Simulation summary

MgZn2O3 in P3m1, -3% biaxial strain in the (10-10) plane
functional: HSE06@PBE
computed smallest direct gap: 2.987 eV
experiment: MgZn2O3 (alloy, P63mc): band gap = 3.99 eV (film, optical transmission)